First-principles data

At the Stillinger-Weber (force field) level, trigonal CdHgS2 (space group P3m1, trigonal) (+0.8% (10-10) biaxial strain) shows a strain energy of 1.192 meV per atom and an average in-plane normal stress (+ tensile, − compressive) of 0.946 GPa.

At the r2SCAN+rVV10 level, BiGe2SbTe5 (space group P3m1) shows an average volume per atom of 30.6 Å3/atom.

According to PBEsol, monoclinic MgCu2CoO4 (space group Pm, monoclinic) has an average distance from the Cu site to its 4 nearest neighbors of 1.960 Å.

According to PBE, a nanosheet of MnCl3 has a net magnetic moment μ of 1.00 μB per atom.

According to PBEsol, AuCd3 (space group Pm-3m) (+0.8% biaxial strain in the (001) plane) has a density of states within about 0.2 eV of the Fermi energy of 0.291 states/eV per atom, a strain energy of 0.153 meV per atom and an average in-plane normal stress (+ tensile, − compressive) of 0.227 GPa.

At the r2SCAN level, orthorhombic TiWO5 (space group Amm2, orthorhombic) shows a formation enthalpy of -2.62 eV atom⁻¹.

According to MACE-MPA-0 (machine-learned potential), monoclinic Pt2CoNiSi4 (space group Pm, monoclinic) has a polycrystalline shear modulus in the Voigt-Reuss-Hill approximation of 77.70 GPa, a VRH Young's modulus of 204.1 GPa, a Hill-averaged Poisson ratio of 0.313, a longitudinal wave velocity of the polycrystalline aggregate of 5.503 km s⁻¹, a polycrystalline transverse sound velocity of 2.870 km s⁻¹ and a Debye temperature derived from elastic moduli of 400.1 K.

According to vdW-DF2, shandite Ni3Pb2S2 (-2% (0001) biaxial strain) has an average volume per atom of 20.1 Å3/atom. In the lab, unstrained Ni3Pb2S2 (R-3m) shows a volume of 17.51 Å³/atom (diffraction).